Task: estimate the r2SCAN result for Cd2AlIn3Se8 [R-3m].
Answer: volume 25.8 Å³ per atom

Task: estimate the PBEsol result for MgLa2GeO6 [R-3, rhombohedral] (biaxial ε∥ = -2%, (0001) plane).
Answer: volume 11.3 Å³ per atom

Task: estimate the r2SCAN result for RbTlAg2Te2 [Pmma, orthorhombic] (ordering with P2/m symmetry, 50% of pairs unlike).
Answer: volume 32.6 Å³ per atom

Task: estimate the HSE06 result for ilmenite-type cadmium metastannate.
Answer: volume 13.1 Å³ per atom

Q: What does MACE-MPA-0 (machine-learned potential) give for Pb3NiO4 [R-3c]?
A: The volume is 16.9 Å³ per atom.

Task: estimate the r2SCAN result for Mg3WNi12 [P4/mmm, tetragonal].
Answer: volume 11.7 Å³ per atom

Task: estimate the r2SCAN result for Cs2NaCrF6 [Fm-3m, cubic].
Answer: volume 16.4 Å³ per atom
In experiments on Cs2NaCrF6 (R-3m), the volume is 16.88 Å³/atom (diffraction).

Q: What does BEEF-vdW give for scheelite-type calcium molybdenum oxide [I41/a, tetragonal] (biaxial ε∥ = +1.6%, (100) plane)?
A: The volume is 14.0 Å³ per atom.
Measurements on unstrained CaMoO4 (I41/a) find a volume of 12.99 Å³/atom (298 K, diffraction).